Simulation summary

When rhombohedral LaY in R-3m is calculated with PBEsol, the atomic volume is 32 Å³/atom. When rhombohedral SrB2H6 in R-3 is calculated with r²SCAN, the atomic volume is 9 Å³/atom. We ran r²SCAN on Th3P4-type Nd3Te4 and found that its atomic volume is 31 Å³/atom. As measured, it has a volume of 29.95 Å³/atom (diffraction). We ran HSE06+D3 on orthorhombic PSI in Ama2 and found that its atomic volume is 30 Å³/atom. When Sc4B3C in R-3m is calculated with r²SCAN, the atomic volume is 14 Å³/atom. We ran r²SCAN on LaZn3P3 in P63/mmc and found that its atomic volume is 20 Å³/atom. We ran r2SCAN+rVV10 on Na4HgSb2 in R-3m and found that its atomic volume is 33 Å³/atom. When tetragonal Sc2HfZr4Ir3 in P4/mbm is calculated with r²SCAN, the atomic volume is 21 Å³/atom. When cubic Mg2PdSb in Fm-3m is calculated with r²SCAN, the atomic volume is 19 Å³/atom. When tetragonal LiV2ReO9 in P4/n is calculated with r²SCAN, the atomic volume is 14 Å³/atom. When cubic Cu4TiTe4 in P-43m is calculated with r²SCAN, the atomic volume is 24 Å³/atom. We ran r²SCAN on monoclinic Sr2CdZnO4 in Cm and found that its atomic volume is 14 Å³/atom. We ran r2SCAN+D4 on Ag2GeF6 in P-31m and found that its atomic volume is 14 Å³/atom. When monoclinic Cs3Cu4Se4 in Pm is calculated with r2SCAN+rVV10, the atomic volume is 29 Å³/atom. When orthorhombic Ca2ThTe4 in Cmmm is calculated with r²SCAN, the atomic volume is 37 Å³/atom. We ran r²SCAN on trigonal ThRuI in P-3m1 and found that its atomic volume is 32 Å³/atom. We ran r²SCAN on hexagonal Na2Be2AsP in P-6m2 and found that its atomic volume is 18 Å³/atom. We ran r2SCAN+rVV10 on PbSnF4 in Aem2 and found that its atomic volume is 16 Å³/atom. When rhombohedral TlPN2 in R32 is calculated with r2SCAN+rVV10, the atomic volume is 13 Å³/atom. When rhombohedral La2RuOs3 in R-3m is calculated with PBEsol, the atomic volume is 19 Å³/atom. We ran r²SCAN on LiBe2AlS4 in I-4 and found that its atomic volume is 17 Å³/atom. When cubic LiNbPtCd in F-43m is calculated with PBE, the atomic volume is 16 Å³/atom. When rhombohedral InGe2Se2Br3 in R3m is calculated with r2SCAN+rVV10, the atomic volume is 27 Å³/atom. We ran r²SCAN on orthorhombic BaPb2F6 in Immm and found that its atomic volume is 18 Å³/atom. We ran PBEsol on rhombohedral LaAgAl2 in R-3m and found that its atomic volume is 21 Å³/atom. We ran r2SCAN+rVV10 on orthorhombic KBaIr4Sb4 in Cmmm and found that its atomic volume is 25 Å³/atom. When elpasolite Cs2NaBiF6 in Fm-3m is calculated with r²SCAN, the atomic volume is 19 Å³/atom. When Cs2NaBiF6 (Fm-3m) is measured, the volume is 19.40 Å³/atom (diffraction). When tetragonal LiVN2 in I-42d is calculated with r2SCAN+rVV10, the atomic volume is 11 Å³/atom. When hexagonal Na2Li2SeS in P-6m2 is calculated with r2SCAN+rVV10, the atomic volume is 18 Å³/atom. We ran r²SCAN on hexagonal ReMnB4 in P-6m2 and found that its atomic volume is 8 Å³/atom. We ran r2SCAN+rVV10 on AlB2-type niobium diboride and found that its atomic volume is 9 Å³/atom. When rhombohedral cesium bromodiiodide in R3m is calculated with r2SCAN+rVV10, the atomic volume is 42 Å³/atom.